Simulation summary

According to GFN1-xTB (tight binding), MoZrS$_{4}$ (P-6m2, hexagonal) (remark: doubtful: it relaxed to a cell whose proportions differ from the given one's by over 8%) has a bulk modulus of 52 GPa.

According to SevenNet-l3i5 (machine-learned potential), NiCo$_{3}$RuSi$_{10}$ (Imm2, orthorhombic) (remark: doubtful: it relaxed to a cell whose proportions differ from the given one's by over 8%) has a bulk modulus of 166 GPa.

At the CHGNet 0.3.0 (machine-learned potential) level, AlIr (Pm-3m, cubic) (lattice fixed to that of NiAl) shows a bulk modulus of 478 GPa.

According to GGA-PBE, ordered Si$_{0.5}$Ge$_{0.5}$ (P3m1, trigonal) has a bulk modulus of 75 GPa.

According to PET-OMAD-S+D3(BJ) (machine-learned potential), InSbSe$_{3}$ (R3m, rhombohedral) has a bulk modulus of 49 GPa.

According to PET-OMAD-S (machine-learned potential), Ag$_{3}$Ta (Pm-3m, cubic) (lattice fixed to that of TaRu$_{3}$) has a bulk modulus of 363 GPa.

At the SevenNet-0 (machine-learned potential) level, ZnGe$_{2}$O$_{5}$ (P-1, triclinic) shows a bulk modulus of 96 GPa.

According to PBE+D3(BJ), ordered In$_{0.75}$Ga$_{0.25}$Se (P3m1, trigonal) has a bulk modulus of 27 GPa.

According to SevenNet-l3i5 (machine-learned potential), Ga$_{2}$TiScO$_{6}$ (R3, rhombohedral) has a bulk modulus of 170 GPa.

According to GGA-PBEsol, rock-salt ZrC (Fm-3m) has a bulk modulus of 237 GPa. Experimentally, it has a bulk modulus of 223 GPa (rock salt, single crystal, from measured single-crystal elastic constants).

At the GGA-PBE level, InGa2As3 (P63mc) shows a bulk modulus of 55 GPa.

According to GGA-PBEsol, ZrHfCN (P4/mmm, tetragonal) has a bulk modulus of 261 GPa.

According to PET-OMAD-S (machine-learned potential), Mg3ZnO4 (Cmmm) has a bulk modulus of 171 GPa.

At the r²SCAN level, Bi$_{3}$Pt$_{2}$ (P6$_{3}$/mmc, hexagonal) shows a bulk modulus of 103 GPa.

At the GGA-PBE level, LuTaO4 (P21) shows a bulk modulus of 171 GPa.

At the LDA level, fluorite-type CoSi$_{2}$ (Fm-3m, cubic) shows a bulk modulus of 204 GPa. Experimentally, CoSi2 (Fm-3m) has a bulk modulus of 158 GPa (298 K, 660 A film on Si(100), from fitted C11 and C12, Brillouin scattering).

At the PBE+D3(BJ) level, diamond-cubic Si (P = 8 GPa) shows a bulk modulus of 127 GPa. Experimentally, Si (diamond, Fd-3m) at ambient pressure has a bulk modulus of 98 GPa.

According to SevenNet-l3i5 (machine-learned potential), Ir$_{2}$RuWO$_{8}$ (Pmmm, orthorhombic) has a bulk modulus of 236 GPa.

According to GGA-PBEsol, SnSc$_{3}$Ge (Pm-3m, cubic) has a bulk modulus of 67 GPa.

According to EAM (force field), FeCo$_{3}$ (Pm-3m, cubic) has a bulk modulus of 161 GPa.

At the PET-MAD-S 1.6 (machine-learned potential) level, Nb (Im-3m) shows a bulk modulus of 107 GPa. When it is measured, the bulk modulus is 170 GPa (polycrystal, 293 K).

At the GGA-PBEsol level, ordered Si$_{0.5}$Sn$_{0.5}$ (P6$_{3}$mc, hexagonal) shows a bulk modulus of 62 GPa.

At the SevenNet-l3i5 (machine-learned potential) level, NbTiSrBaO$_{6}$ (F-43m, cubic) shows a bulk modulus of 158 GPa.

According to GGA-PBEsol, ZrS$_{2}$ (Pca2$_{1}$, orthorhombic) has a bulk modulus of 93 GPa. When ZrS2 (P-3m1) is measured, the bulk modulus is 32.7 GPa (powder, synchrotron XRD without pressure medium).